Calculated properties

Sr2HfSnO6 [I4/m], (100) surface, 5.6 Å film by RPBE → ionization energy 4.84 eV
SnSe2, Bi substituting for Sn in a sheet, 25% Bi by HSE03 → work function 5.99 eV
sodium palladium oxide (NaPd3O4) [Pm-3n], neutral Pd-on-Na antisite (Pd_Na), supercell of 32 atoms by r2SCAN meta-GGA (remark: doubtful) → density of states within about 0.4 eV of the Fermi level 0.501 states/eV per atom
Hf3SSe5 [P3m1] by r2SCAN meta-GGA → calculated widest gap near the Fermi level 0.644 eV, calculated gap between filled and empty levels 0.644 eV
δ-GaSe, 2D sheet, 2-layer-thick film by DFT-LDA → electron affinity 3.99 eV; vs experimental value: GaSe (phase not stated): electron affinity = 3.35 eV
wurtzite AlP [P63mc], (10-10)-oriented surface, film thickness 10.1 Å by AM05 → ionization energy 5.62 eV
CsSb2S4 [P-1] by DFT (PBE) → calculated band gap 1.46 eV; vs experimental value: band gap = 2.05 eV (experimental gap quoted from McCarthy and Kanatzidis)
MgZn4S4Se [R3m], neutral Zn monovacancy (V_Zn) (site 3 of 4), supercell of 30 atoms by r2SCAN+D4 (remark: doubtful: the moment doesn't fit the electron count, so bands are partly filled on this k-mesh) → net spin moment of the cell 1.75 μB, largest spin moment on one atom 0.230 μB